crystal & space group & system & measured & functional & remark & theoretical lowest direct band-gap energy E$_{dir}$ [eV] \\
\hline
4H-SiC & - & -1.5% isotropic strain within the (11-20) plane & unstrained SiC (cubic, F-43m): smallest direct gap 6.0 eV (300 K) & DD-r2SCANH & - & 4.697 \\
B4P2AsSb & R3m & - & - & GFN1-xTB (tight binding) & - & 1.737 \\
rhombohedral MgO & R-3m & - & MgO (magnesia, Fm-3m): band gap 7.8 eV & DD-r2SCANH & - & 7.822 \\
trigonal AlGa$_4$YAs$_6$ & P3m1 & - & - & HSE06 hybrid DFT & - & 1.259 \\
tetragonal CGe$_2$Si$_5$ & I-42m & applied [110]–[001] shear of +0.75% & - & DFT (PBEsol) & doubtful: the gap is so narrow that the bands may be crossed or inverted & 0.189 \\
Ga3BP4 & R3m & -1% uniaxial strain along [0001] & - & DD-r2SCANH & - & 1.544 \\
rhombohedral BaSbO$_3$ & R-3 & - & BaSbO3 (breathing-distorted cubic perovskite, Fm-3m): smallest direct gap 2.54 eV (powder, 300 K, diffuse reflectance spectroscopy) & DFT-LDA & - & 1.644 \\
orthorhombic AlGa$_5$N$_6$ & Cmmm & biaxially strained by +2% in the (001) plane, cell otherwise fixed & - & HSE06 hybrid DFT & - & 2.248 \\